Computed values

When Y₃GeS₂ (P-3m1) is calculated with DFT (r2SCAN), the room-temperature resistivity is 36.3 micro-ohm cm.

When Hf₂BSe MAX phase is calculated with DFT-PBEsol, the room-temperature resistivity is 26.9 micro-ohm cm.

We ran DFT (r2SCAN) on Ta₃Ru (Immm) and found that its room-temperature resistivity is 11.1 micro-ohm cm.

When YTiB₄ (Immm) (at the lattice parameters of YZrB₄) is calculated with DFT-PBEsol, the room-temperature resistivity is 14.7 micro-ohm cm.

When VMo₂AlC₂ (P6₃/mmc) (at the lattice parameters of TiMo₂AlC₂) is calculated with DFT (r2SCAN), the room-temperature resistivity is 36.1 micro-ohm cm.

When Ta4CoP (I422) is calculated with DFT-PBEsol (remark: doubtful), the room-temperature resistivity is 81.4 micro-ohm cm.

When Nb₂TiMo (C2/m) is calculated with DFT-PBEsol, the room-temperature resistivity is 21.1 micro-ohm cm.

We ran DFT (r2SCAN) on Zn₃Cu (Pmmm) and found that its room-temperature resistivity is 5.6 micro-ohm cm.

We ran DFT-PBEsol on Si₃C (Pmn2₁) (remark: doubtful) and found that its room-temperature resistivity is 75.5 micro-ohm cm.

We ran DFT-PBEsol on Ti₃O (Cmmm) and found that its room-temperature resistivity is 23.4 micro-ohm cm.

We ran DFT-PBEsol on PtCoO₂ delafossite and found that its room-temperature resistivity is 3.8 micro-ohm cm. In experiments on PtCoO2 (R-3m), the resistivity is 1.8 μΩ cm (delafossite 3R, single crystal, in the basal plane, 295 K, electrical transport).

When MoAgGa₂ (P4/mmm) is calculated with DFT-PBEsol, the room-temperature resistivity is 20.5 micro-ohm cm.

When SrMgZn2Ga (Imm2) is calculated with DFT-PBEsol, the room-temperature resistivity is 17.2 micro-ohm cm.

When YCu₃Ge (P4mm) is calculated with DFT (r2SCAN), the room-temperature resistivity is 19.8 micro-ohm cm.

We ran DFT-PBEsol on TaRh₄Al₅ (P4/mmm) (at the lattice parameters of TaNi₄Al₅) and found that its room-temperature resistivity is 9.5 micro-ohm cm.

When YScCTe (P-6m2) (at the lattice parameters of YScCSe) is calculated with DFT (r2SCAN), the room-temperature resistivity is 38.2 micro-ohm cm.

When ZnPd₅Al₄ (P4/mmm) (at the lattice parameters of MgPd₅Al₄) is calculated with DFT-PBEsol, the room-temperature resistivity is 10.7 micro-ohm cm.

When IrPd3Cu4 (P4/mmm) is calculated with DFT-PBEsol, the room-temperature resistivity is 12.9 micro-ohm cm.

We ran DFT (r2SCAN) on D03 Mg₃Y and found that its room-temperature resistivity is 13.6 micro-ohm cm.

When W3Ta (Pmm2) is calculated with DFT-PBEsol, the room-temperature resistivity is 40.1 micro-ohm cm.

We ran DFT (r2SCAN) on ZrAuZn₂ (Fm-3m) (at the lattice parameters of TiAuZn₂) and found that its room-temperature resistivity is 36.7 micro-ohm cm.

When CdNi2Ga (P4/mmm) (on the lattice of MgNi2Ga) is calculated with DFT (r2SCAN), the room-temperature resistivity is 8.6 micro-ohm cm.

When Hf₃AuAl₃Si₂ (P-62m) is calculated with DFT (r2SCAN), the room-temperature resistivity is 125.8 micro-ohm cm.

We ran DFT-PBEsol on hexagonal vanadium diboride and found that its room-temperature resistivity is 7.4 micro-ohm cm. In the lab, it shows a resistivity of 23 μΩ cm (AlB2 type).

We ran DFT-PBEsol on W3TiC4 (Cmm2) and found that its room-temperature resistivity is 38.3 micro-ohm cm.

When Mo₂Ru₃Ag₂Rh (Amm2) (at the lattice parameters of Mo₂Ru₃Ir₂Rh) is calculated with DFT-PBEsol, the room-temperature resistivity is 21.0 micro-ohm cm.

When Y₂Pt₂Sn (Immm) is calculated with DFT-PBEsol, the room-temperature resistivity is 33.1 micro-ohm cm.

We ran DFT (r2SCAN) on MgAu₂Al (P6₃/mmc) and found that its room-temperature resistivity is 5.8 micro-ohm cm.

We ran DFT (r2SCAN) on LuY₂Cu (P4/mmm) (at the lattice parameters of LaY₂Cu) and found that its room-temperature resistivity is 99.5 micro-ohm cm.

We ran DFT (r2SCAN) on ordered W₀.₅Mo₀.₅ (Fd-3m) and found that its room-temperature resistivity is 6.1 micro-ohm cm.

We ran DFT (r2SCAN) on TiCuZnAl (F-43m) (remark: doubtful: two programs disagree under PBEsol) and found that its room-temperature resistivity is 22.4 micro-ohm cm.

When ScAg5 (P-62m) is calculated with DFT-PBEsol, the room-temperature resistivity is 15.1 micro-ohm cm.